When Co4GaGe3 in Pmc21 (at 6 GPa) is calculated with PBE, the volume is 12.8 Å³ per atom.
When BaPbF6 in R-3m is calculated with SevenNet-0 (machine-learned potential), the bulk modulus is 45 GPa.
We ran r2SCAN on GaAl3N4 in Cm (Cm ordering) and found that its volume is 10.6 Å³ per atom.
When ZnHg4S5 in I-4m2 is calculated with r2SCAN, the bulk modulus is 62 GPa.
When ZrSiC2 in P63mc ((10-10) in-plane biaxial strain of -1%) is calculated with PBEsol, the lattice constant c is 10.72 Å, the density is 4.560 g/cm³, the mean distance to the nearest neighbour is 1.941 Å, the shortest distance from Si to its first shell of neighbours is 1.847 Å, the longest distance from Si to its first shell of neighbours is 2.013 Å and the strain normal to the (10-10) plane is 0.833 %.
When Al5Ga3N8 in P-4 ((100) in-plane biaxial strain of -2.4%) is calculated with PET-OMat-S (machine-learned potential), the volume is 10.8 Å³ per atom.
When brownmillerite Sr2MnAlO5 is calculated with PBE+U, the largest spin moment on one atom is 3.850 μB.
When Ga3Al3P5As in P3m1 ((0001) in-plane biaxial strain of -0.5%) is calculated with PBEsol, the mean electron effective mass is 0.31 electron masses.
When SnGeSeTe in R3m is calculated with HSE06@PBE, the calculated smallest direct gap is 0.634 eV.
When CuAu-ordered CuInSe2 (external pressure of 2 GPa) is calculated with LDA, the volume is 23.0 Å³ per atom. In the lab, CuInSe2 (I-42d) at ambient pressure shows a volume of 24.29 Å³/atom (diffraction).
We ran rSCAN on YCl3 in P63/m (ε_[0001] = -0.8%, uniaxial) and found that its calculated band gap is 4.47 eV.
We ran r2SCAN on LaIr3Si2 in P6/mmm (-2% biaxial strain in the (0001) plane) (remark: doubtful) and found that its density of states within about 0.2 eV of the Fermi level is 0.323 states/eV per atom.
When GaIn2BN4 in Cm is calculated with GW (G0W0 from PBE), the calculated smallest direct gap is 0.862 eV.
We ran r2SCAN on HfZrTi2O8 in Cmm2 (+1% [100] uniaxial strain, lateral dimensions fixed) and found that its hole mass (harmonic mean over directions) is 2.463 m_e, its energy relative to the unstrained cell is 1.584 meV/atom and its uniaxial stress, positive in tension is 4.324 GPa.
We ran PBEsol on NbW in Pm-3m and found that its formation energy is -0.04 eV per atom.
We ran LDA on In2GaSb3 in I-4m2 and found that its formation energy is -0.10 eV per atom.
When Pt4SiGe3 in Pm (+2% biaxial strain in the (100) plane) is calculated with r2SCAN, the density of states within about 0.2 eV of the Fermi level is 0.271 states/eV per atom, the energy relative to the unstrained cell is 8.446 meV/atom and the mean in-plane stress, positive in tension is 4.035 GPa.
We ran MACE-MPA-0+D3(BJ) (machine-learned potential) on a free-standing 2D crystal of NiIBr (biaxial strain ε_∥ = +2%) and found that its energy relative to the unstrained cell is 5.329 meV/atom and its mean in-plane stress, positive in tension is 0.982 N/m.
We ran rVV10 on WSeTe in Cm ((001) in-plane biaxial strain of +0.8%) and found that its mean electron effective mass is 0.60 electron masses.
We ran PBE+D3(BJ) on As8Se9 in R-3m and found that its formation energy is -0.11 eV per atom.
When Cd3ZnSe4 in Cm is calculated with Stillinger-Weber (force field), the lowest optical phonon at the zone centre (negative if imaginary) is 74.33 cm⁻¹.
When LaV2BiO6 in R32 is calculated with PET-OMat-S (machine-learned potential) (remark: without LO-TO splitting), the highest zone-center phonon frequency is 684 cm⁻¹.
We ran PW91 on a free-standing 2D crystal of AuHO2 (remark: doubtful; without LO-TO splitting) and found that its highest zone-center phonon frequency is 1444 cm⁻¹.
We ran r2SCAN+rVV10 on Fe2Co4PbSi in R-3m (remark: doubtful: it includes the strain energy of another functional's geometry) and found that its formation energy is -0.04 eV per atom.